Simulation summary

## LaRu₂FeO₆ (R3, No. 146)
OFR2 results
magnetic moment: 0.53 μB per atom

## PbSnS₂ (Amm2, No. 38), (001) biaxial strain, ε = -1%
r2SCAN+rVV10 results
energy relative to the unstrained cell: 2.048 meV/atom
mean in-plane stress, positive in tension: -1.348 GPa

## HfTi₂Ga₄ (Immm, No. 71), 16 GPa
vdW-DF results
calculated band gap: 0.00 eV

## Cr6GaGe (Pm-3), +2.4% biaxial strain in the (001) plane
r2SCAN-L results
density of states within about 0.2 eV of the Fermi level: 0.804 states/eV per atom

## L12 Mn₃Ge, (111) biaxial strain, ε = +0.8%
PBEsol results
density of states within about 0.2 eV of the Fermi level: 1.148 states/eV per atom
mean Fermi velocity: 1.840 10⁵ m/s
spin polarisation near the Fermi level: 60.03 %
largest spin moment on one atom: 1.687 μB
energy relative to the unstrained cell: 1.855 meV/atom
mean in-plane stress, positive in tension: 3.352 GPa
lab value: unstrained Mn3Ge (Pm-3m): ordered moment = 0.87 μB (powder, for Mn, saturation magnetisation per Mn)

## Ca2SiS4 (P21/m)
DD-r2SCANH results
calculated band gap: 4.20 eV

## ZrTa₂Si₂ (P4/mbm, No. 127)
r2SCAN-L results
volume: 16.5 Å³ per atom

## BaCoGa6 (P4/mmm), at 15 GPa
r²SCAN results
density of states within about 0.2 eV of the Fermi level: 0.400 states/eV per atom

## C₁₄H₄S₁₂ (P1̄, No. 2)
HSE06+D3(BJ) results
calculated smallest direct gap: 2.031 eV

## Na₂PtS₂ (Immm, No. 71)
HSE06 results
formation energy: -0.99 eV per atom

## chrysene (C₁₈H₁₂), 0.5 GPa
HISS results
calculated smallest direct gap: 3.439 eV
hole mass (harmonic mean over directions): 1.709 m_e
lab value: C18H12 (C2/c) at ambient pressure: optical gap = 3.3 eV (20 K, transmission EELS)

## TaCoNiPt (F4̄3m, No. 216)
BLYP results
calculated band gap: 0.00 eV

## Ti₃VCo₄ (P4/mmm, No. 123)
r²SCAN results
remark: doubtful: it includes the strain energy of another functional's geometry
formation energy: -0.35 eV per atom

## Pu2Rh2In (P4/mbm), +1.5% shear strain between [110] and [001]
r²SCAN results
density of states within about 0.2 eV of the Fermi level: 1.347 states/eV per atom
spin polarisation near the Fermi level: 70.42 %
largest spin moment on one atom: 4.959 μB

## Ti₄RuCu₃ (Pmm2, No. 25)
PBEsol results
calculated band gap: 0.00 eV

## Mo₄Te₅S₃ (Cm, No. 8), sheared by +3% between the [001] and [010] axes
DD-r2SCANH results
calculated smallest direct gap: 1.320 eV

## FeCoSi (P6₃/mmc, No. 194)
MACE-MPA-0 (machine-learned potential) results
formation energy: -0.37 eV per atom

## BiH₃ (Ama2, No. 40)
rev-vdW-DF2 results
remark: doubtful
calculated band gap: 2.57 eV

## Fe₃PtNi₂ (P3m1, No. 156), same cell size and shape as Ru₃PtNi₂
PBEsol results
magnetic moment: 1.61 μB per atom

## FeSbO₄ (I4₁md, No. 109)
PET-OMat-S (machine-learned potential) results
shear modulus (Hill average): 67.84 GPa
Young's modulus (Hill average): 180.3 GPa
elastic constant C11: 361.9 GPa
elastic constant C12: 6.30 GPa
elastic constant C13: 124.9 GPa
elastic constant C33: 369.8 GPa

## NiCu3Al (I4mm), at 2.5 GPa
SG4 results
density of states within about 0.2 eV of the Fermi level: 0.433 states/eV per atom

## Sr₄TiGeO₈ (Cmmm, No. 65), same cell size and shape as Sr₄SiGeO₈
LAK results
remark: doubtful
hole mass (harmonic mean over directions): 1.437 m_e

## Sc₈Pt₄Cu₂ZnCd (P2/m, No. 10), (001) biaxial strain, ε = -2.4%
PBEsol results
volume: 17.2 Å³ per atom

## TiPt₂Se₆ (C2/m, No. 12)
r2SCAN+D3(BJ) results
volume: 22.2 Å³ per atom